Calculated properties

cadmoselite (cadmium(II) selenide) by PBE+D3 -> ΔE relative to the ZB phase 2.00 meV/atom
VCoSi (F-43m) by r2SCAN -> volume 13.0 Å³ per atom [expt.: VCoSi (Pnma): volume = 12.23 Å³/atom (293 K, diffraction)]